Formula  Symmetry  Theory  Calculated band gap [eV]  measured
LiO (dilithium peroxide)  P42/mnm, No. 136  RS-DDH  7.6  LiO (P63/mmc): optical gap = 3.0 eV (powder, 295 K, UV/Vis diffuse reflectance)